Zr2Ti4CuAgN2 (space group I4/mmm) by vdW-DF3-opt2 (remark: doubtful: the cell and its end members may not have kept one structure) → alloy formation enthalpy from the P4/mmm parent compounds ZrTi2AgN and ZrTi2CuN 4.265 meV/atom
Cd2Pb3S3Se2 (space group Imm2), on the lattice of Cd2Hg3S3Se2 by DFT (r2SCAN) → theoretical Eg (direct) 0.650 eV
WMo2Cr (space group F-43m), -0.75% biaxial strain in the (001) plane by MACE-MPA-0 (machine-learned potential) → frequency of the lowest Γ-point optical mode (negative values denote imaginary frequencies) 179.7 1/cm
V3Zn6Al2Ga (space group C2/m) by DFT (PBEsol) → bulk modulus K 135 GPa
TlSe-type In0.5Ga0.5Se (space group I4/mcm) by DFT (LDA) (remark: without LO-TO splitting) → maximum zone-center phonon frequency (no LO-TO splitting) 276 1/cm
Hf3VN4 (space group P-6m2), on the lattice of Hf3NbN4 by r2SCAN-L → electronic density of states near the Fermi level (within about 0.2 eV) 0.538 states/eV per atom
ordered MgSe0.5Te0.5 (space group R-3m) by DFT (r2SCAN) → ΔEf -1.19 eV per atom
Cu3AsS4 (space group P-43m), -2% uniaxial strain along [110] by hybrid DFT (HSE06) (remark: doubtful) → theoretical energy gap 0.35 eV [expt.: unstrained Cu3AsS4 (Pmn21): band gap = 1.28 eV (powder, diffuse reflectance absorption edge)]
CaRu2S5O (space group Cm) by DFT (r2SCAN) → vt (polycrystal) 3.159 km s⁻¹, Debye temperature ΘD from the average sound velocity 409.6 K
SrCaLa2Rh (space group P4/mmm) by DFT (r2SCAN) → electronic density of states near the Fermi level (within about 0.2 eV) 0.852 states/eV per atom, direction-averaged Drude plasma frequency 2.577 eV, in-plane Drude plasma frequency 2.726 eV, Drude ħω_p (c-axis component) 2.248 eV, product of resistivity and electron mean free path, averaged over directions 29.06 10⁻¹⁶ Ω m², ab-plane ρ × λ 26.39 10⁻¹⁶ Ω m²
Cs3SO4F (space group P-43m) by hybrid DFT (HSE06) → theoretical energy gap 6.16 eV
Co2Fe7 (space group P-31m) by PET-OMat-S (machine-learned potential) (remark: without LO-TO splitting) → maximum zone-center phonon frequency (no LO-TO splitting) 244 1/cm
MgCd2ZnSSe3 (space group Pm) by DFT (PBEsol) → frequency of the lowest Γ-point optical mode (negative values denote imaginary frequencies) 31.29 1/cm
CsRbGeCl4 (space group I4mm) by DFT (PBEsol) → theoretical energy gap 1.38 eV
IrRh (space group R-3m) by PET-OMAD-S (machine-learned potential) → arithmetic mean of the Voigt and Reuss shear moduli 220.1 GPa, Hill-averaged Young's modulus 541.7 GPa, c11 649.9 GPa, c12 192.8 GPa, c13 171.3 GPa, c33 648.3 GPa
Ba4AsSe2Br (space group P2/m) by DFT (PBEsol) → frequency of the lowest Γ-point optical mode (negative values denote imaginary frequencies) 48.36 1/cm